## rhombohedral KNbO3 [R3m]
r2SCAN results
computed widest gap near the Fermi level: 2.826 eV
computed gap between filled and empty levels: 2.826 eV

## BC7Cs [Amm2, orthorhombic], neutral missing boron atom, periodic cell with 36 atoms
HSE06@PBE results
computed widest gap near the Fermi level: 1.251 eV
computed gap between filled and empty levels: 1.251 eV
net spin moment of the cell: 1 μB
largest spin moment on one atom: 0.208 μB

## trigonal Se
r2SCAN+rVV10 results
remark: doubtful: it relaxed to a cell whose proportions differ from the given one's by over 8%
computed widest gap near the Fermi level: 1.065 eV
computed gap between filled and empty levels: 1.065 eV
observed: band gap = 1.8 eV (298 K)

## Be3Te2S [Cc], Li substituting for Be (site 3 of 3), 1 in 18
PBEsol results
computed widest gap near the Fermi level: 1.687 eV
computed gap between filled and empty levels: 0.000 eV

## GeSi2O6 [C2], neutral Li interstitial, 36-atom cell
PBE results
computed widest gap near the Fermi level: 3.182 eV
computed gap between filled and empty levels: 0.000 eV

## AlGa4N6Y [P3m1, trigonal]
PBE0 results
computed widest gap near the Fermi level: 3.542 eV
computed gap between filled and empty levels: 3.542 eV

## 4H-CSi [P63mc, hexagonal], neutral missing carbon atom (site 1 of 2), periodic cell with 32 atoms
HSEsol results
computed widest gap near the Fermi level: 1.337 eV
computed gap between filled and empty levels: 0.195 eV
observed: CSi (4H, P63mc): band gap = 3.28 eV (p-type)

## Al2Se3 [Cc, monoclinic]
WC results
computed widest gap near the Fermi level: 1.804 eV
computed gap between filled and empty levels: 1.804 eV
observed: band gap = 3.1 eV

## O6PbSr2Ti [P4mm, tetragonal], vanadium dopant on a titanium site, on 1 of 4 sublattice sites
PBEsol results
computed widest gap near the Fermi level: 0.300 eV
computed gap between filled and empty levels: 0.000 eV

## Cd2HgS2Te [P3m1, trigonal]
HSE06 results
computed widest gap near the Fermi level: 0.254 eV
computed gap between filled and empty levels: 0.254 eV

## Ge3SSe3Sn [R3m, rhombohedral], neutral missing selenium atom (site 2 of 3), periodic cell with 32 atoms
TPSS results
computed widest gap near the Fermi level: 0.412 eV
computed gap between filled and empty levels: 0.000 eV

## Ba2O6PbTi [Fm-3m, cubic], neutral missing oxygen atom, periodic cell with 30 atoms
HSE06 results
computed widest gap near the Fermi level: 1.726 eV
computed gap between filled and empty levels: 1.726 eV

## CdMg2Te4Zn [P1, triclinic], neutral missing zinc atom (site 1 of 2), periodic cell with 32 atoms
PBE results
computed widest gap near the Fermi level: 1.381 eV
computed gap between filled and empty levels: 0.000 eV

## Al6As5P [P3m1, trigonal], neutral missing arsenic atom (site 1 of 5), periodic cell with 36 atoms
PBEsol+D3(BJ) results
computed widest gap near the Fermi level: 0.545 eV
computed gap between filled and empty levels: 0.000 eV

## O5Ta2 [Pbam, orthorhombic], neutral missing oxygen atom (site 3 of 3), periodic cell with 28 atoms
HSE06@PBE results
computed widest gap near the Fermi level: 3.052 eV
computed gap between filled and empty levels: 1.972 eV
observed: undoped O5Ta2 (phase not stated): band gap = 3.9 eV

## ordered Ta1.5Nb0.5O5 [Pm, monoclinic], neutral missing oxygen atom (site 3 of 10), periodic cell with 28 atoms
PBEsol0 results
computed widest gap near the Fermi level: 3.491 eV
computed gap between filled and empty levels: 1.294 eV